Calculated properties

K2GeF6 (P-3m1)
functional: PBEsol
remark: without LO-TO splitting
ω_max(Γ): 583 1/cm
experimental value: highest zone-centre phonon = 630 cm⁻¹ (powder, Raman)

MgZn3S4 (P3m1), under biaxial strain of +2% in the (0001) plane
functional: PBEsol
remark: without LO-TO splitting
ω_max(Γ): 376 1/cm

Sn3Se2Te (I4/mmm), at the lattice parameters of Pb3Se2Te
functional: PBEsol
remark: without LO-TO splitting
ω_max(Γ): 100 1/cm

hexagonal ReB2 (P6_3/mmc), +1% strain applied along the [1-100] axis
functional: PBEsol
remark: without LO-TO splitting
ω_max(Γ): 798 1/cm

Hf2GeSiO8 (I-4)
functional: PBEsol
remark: without LO-TO splitting
ω_max(Γ): 850 1/cm

SrHfO3 (P4/mbm)
functional: PBEsol
remark: without LO-TO splitting
ω_max(Γ): 796 1/cm

ReMn2Si (Fm-3m)
functional: LDA
remark: without LO-TO splitting
ω_max(Γ): 336 1/cm

γ-VH2
functional: r²SCAN
remark: without LO-TO splitting
ω_max(Γ): 1393 1/cm

BaSrHf2O6 (Fm-3m)
functional: PBEsol
remark: without LO-TO splitting
ω_max(Γ): 838 1/cm

Sn3PtS8 (R-3m)
functional: PET-OMAD-S (machine-learned potential)
remark: without LO-TO splitting
ω_max(Γ): 327 1/cm

HfZrVN3 (P-3m1)
functional: MACE-MPA-0 (machine-learned potential)
remark: without LO-TO splitting
ω_max(Γ): 460 1/cm

zinc-blende ZnS (F-43m), -1.5% biaxial strain in the (001) plane
functional: BLYP
remark: without LO-TO splitting
ω_max(Γ): 249 1/cm
experimental value: unstrained ZnS (F-43m): highest zone-centre phonon = 276.9 cm⁻¹ (inelastic neutron scattering at room temperature)

chalcopyrite CuInTe2
functional: PBE+D3
remark: without LO-TO splitting
ω_max(Γ): 200 1/cm

PbZnSeTe (R3m)
functional: PBEsol
remark: without LO-TO splitting
ω_max(Γ): 148 1/cm

AgBiPI (R3m)
functional: LDA
remark: without LO-TO splitting
ω_max(Γ): 253 1/cm

ZrOS (P213)
functional: SevenNet-l3i5 (machine-learned potential)
remark: without LO-TO splitting
ω_max(Γ): 538 1/cm